DFT results

Zn8(ClO4)(NO3)15 in R3, No. 146; r2SCAN+rVV10; volume 11.4 Å³ per atom
Co9Ni in R-3m; r²SCAN; net magnetic moment 1.72 μB per atom
NaMnH3 in P4/mmm, No. 123; r2SCANh; net magnetic moment 0.00 μB per atom
L10 CuAu in P4/mmm, No. 123; r²SCAN; shear modulus 28 GPa; Young's modulus 80 GPa [lab value: CuAu (fcc, Fm-3m): Young's modulus = 102.97 GPa (polycrystal)]
NiCrF5 in Immm, No. 71; r2SCAN+U; net magnetic moment 0.00 μB per atom
UMn2P2 in I4/mmm; r²SCAN; net magnetic moment 0.00 μB per atom
Hf2Ru3RhSi2 in Pn-3m, No. 224; PBE; shear modulus 60.9 GPa; Young's modulus 167 GPa
Cs3Sr2H7 in I4/mmm; HSEsol; volume 23.9 Å³ per atom
Pd6In2B in Fm-3m, No. 225; the RPA on formation and cohesion (on PBEsol's orbitals) (remark: from fcc In); formation energy by the RPA -0.55 eV per atom
BaMnN2 in Cmce, No. 64; r²SCAN; formation energy -0.82 eV per atom
Cs2Ag3TlP2 in R3m, No. 160; r2SCAN+rVV10; bulk modulus 30 GPa
CaPt2In in Pmma, No. 51; r²SCAN; density 10.70 g/cm³; cohesive energy 4.76 eV/atom; states at Fermi level 0.44 per eV per atom
K3Fe4S6 in Fmm2, No. 42; r²SCAN; largest atomic moment 3.24 μB; magnetisation 0.04 T; lead of parallel spins over the best other order -209 meV per magnetic atom
Bi2HfO4Se in P4/mmm; vdW-DF-cx; formation energy -1.96 eV per atom
K2Ti5O8N2 in C2/m, No. 12; r2SCAN+rVV10; density 3.81 g/cm³
NaSe in P6_3/mmc, No. 194; HSE06; calculated band gap 1.42 eV
Hf2TiS6 in P-31m; HSE06; calculated least direct gap 2.08 eV
LaRh3B2 in P6/mmm, No. 191, without spin polarization; r²SCAN; volume 13.6 Å³ per atom [lab value: LaRh3B2 (P6/mmm): volume = 13.63 Å³/atom (diffraction)]
Ni3O4 in Cmmm, No. 65; HSE06; formation energy -1.20 eV per atom
Cs3CeF6 in Fm-3m, No. 225; r²SCAN; largest atomic moment 0.93 μB; magnetisation 0.04 T; lead of parallel spins over the best other order 0.0 meV per magnetic atom
LaZnSbO in P4/nmm; r²SCAN; density 6.62 g/cm³; energy above competing phases -80 meV/atom; cohesive energy 4.64 eV/atom
MgRu2O6 in P4_2/mnm, No. 136; r²SCAN; density 5.60 g/cm³; energy above competing phases -67 meV/atom; cohesive energy 5.01 eV/atom
BaHfP2 in R-3m, No. 166; r²SCAN; formation energy -1.32 eV per atom
CsLaZnTe3 in Cmcm, No. 63; PBE; formation energy -1.17 eV per atom